Simulation summary

GGA-PBE run on rock-salt NaBr [Fm-3m] finished: static permittivity = 7.0 [measured: static permittivity = 6.37]
r2SCAN meta-GGA run on ordered Hf0.5Ti0.5O2 [Pmc2_1] (remark: doubtful: two programs disagree under PBEsol) finished: static permittivity = 16.0 [measured: Hf0.5Ti0.5O2 (phase not stated): static permittivity = 34.6 (ceramic, furnace-cooled (low) form)]
GGA-PBEsol run on tetragonal hafnium oxide, biaxial ε_∥ = -1.2%, (001) plane finished: static permittivity = 43.1 [measured: HfO2 (phase not stated): static permittivity = 25 (gate dielectric)]
GGA-PBEsol run on AlBN2 [P3m1], at 16 GPa finished: static permittivity = 9.5
GGA-PBEsol run on SrCa2F6 [P-3m1] finished: static permittivity = 8.2
GGA-PBEsol run on Ga2AlN3 [Immm], uniaxially strained by -3% along [100] finished: static permittivity = 40.5
GGA-PBE run on perovskite cesium cadmium fluoride finished: static permittivity = 9.9
GGA-PBE run on ordered Sn0.5Ge0.5Se2 [I-4], biaxial ε_∥ = +0.75%, (001) plane finished: static permittivity = 10.6
PBE+D3(BJ) run on tungsten disulfide (WS2) [P6_3/mmc], biaxial ε_∥ = -1.5%, (0001) plane finished: static permittivity = 11.6
GGA-PBE run on ordered Mg0.2Zn0.8S [R3m], biaxial ε_∥ = +3%, (0001) plane finished: static permittivity = 9.6
GGA-PBEsol run on GaAlO3 [R32] finished: static permittivity = 12.7
PBE+D3(BJ) run on 2H-tungsten diselenide [P6_3/mmc], 1.5 GPa finished: static permittivity = 13.7 [measured: WSe2 (P63/mmc) at ambient pressure: static permittivity = 9 (along c)]
GGA-PBE run on rhombohedral barium titanate [R3m], uniaxially strained by -1.5% along [0001] (remark: doubtful) finished: static permittivity = 37.2 [measured: unstrained BaTiO3 (trigonal perovskite, R3m): static permittivity = 500 (173 to 203 K, approximate, below 100 MHz)]
GGA-PBEsol run on KZnLaH6 [P3m1], +3% [0001]/[1-100] shear strain finished: static permittivity = 25.2
DFT-LDA run on ordered Sn0.5Si0.5O2 [Cmmm], biaxial ε_∥ = +0.8%, (100) plane finished: static permittivity = 13.5
GGA-PBEsol run on ordered Sc0.5In0.5N [P3m1] finished: static permittivity = 13.0
GGA-PBEsol run on CaMgTe2 [P3m1], (0001)-plane biaxial strain: +3.6%, cell clamped out of plane finished: static permittivity = 8.1
GGA-PBEsol run on argutite (germanium dioxide), biaxial ε_∥ = +1.2%, (001) plane finished: static permittivity = 15.0 [measured: unstrained GeO2 (P42/mnm): static permittivity = 14.5 (single crystal, in the basal plane, infrared reflectance)]
GGA-PBEsol run on tetragonal zirconia finished: static permittivity = 50.0 [measured: static permittivity = 26 (tetragonal, ceramic, 298 K, at 100 kHz)]
GGA-PBEsol run on Hf2GeO6 [P-3m1] finished: static permittivity = 47.9
GGA-PBEsol run on calcium carbide-II [C2/c] finished: static permittivity = 9.2
GGA-PBEsol run on vacancy-ordered double perovskite cesium hexachloroplatinate, uniaxially strained by +1% along [111] finished: static permittivity = 5.6
GGA-PBE run on ordered InGa0.5Al0.5O3 [P-6m2], +1.6% axial strain along [0001] at fixed cross-section finished: static permittivity = 12.6
DFT-LDA run on griceite (lithium fluoride), +1.6% axial strain along [001] at fixed cross-section finished: static permittivity = 8.3 [measured: unstrained LiF (Fm-3m): static permittivity = 9 (298 K, dc)]